Calculated properties

Ba₃Ti₂SnO₉ (space group No. 123), at 8 GPa
functional: PBE
a-axis lattice constant: 4.020 angstrom
unit cell dimension c: 12.02 angstrom
mass density: 6.584 g cm⁻³
average nearest-neighbor distance ⟨dNN⟩: 2.152 angstrom
shortest Ti–neighbor distance in the first coordination shell: 1.951 angstrom
longest Ti–neighbour distance in the first coordination sphere: 2.010 angstrom

rhombohedral Sb, (101̄0)-plane biaxial strain: -0.75%
functional: PBEsol
calculated band-gap energy: 0.00 eV
experiment: unstrained Sb (amorphous): band gap = 0.1 eV

Co₂NCl (space group No. 115)
functional: PET-MAD-S 1.6 (machine-learned potential)
modulus of rigidity (Hill average): 32.03 GPa
Young's modulus E in the Hill approximation: 88.09 GPa
elastic stiffness coefficient c11: 205.1 GPa
elastic stiffness coefficient c12: 33.86 GPa
elastic stiffness coefficient c13: 90.53 GPa
elastic stiffness coefficient c33: 243.2 GPa

TaFeAl₁₀ (space group No. 149)
functional: PBEsol
V/N: 15.1 Å^3/atom

monoclinic ZrO₂, under uniaxial strain of +0.75% in the [010] direction
functional: r2SCAN
calculated band-gap energy: 4.16 eV
experiment: unstrained ZrO2 (P21/c): band gap = 5.5 eV

ZrSnSi₂O₈ (space group No. 6)
functional: SevenNet-l3i5 (machine-learned potential)
V/N: 17.6 Å^3/atom

In₂AlGaN₄ (space group No. 8)
functional: PET-OMat-S (machine-learned potential)
V/N: 13.5 Å^3/atom

Mo2S3Te (space group P3m1)
functional: PBE+D3(BJ)
V/N: 18.8 Å^3/atom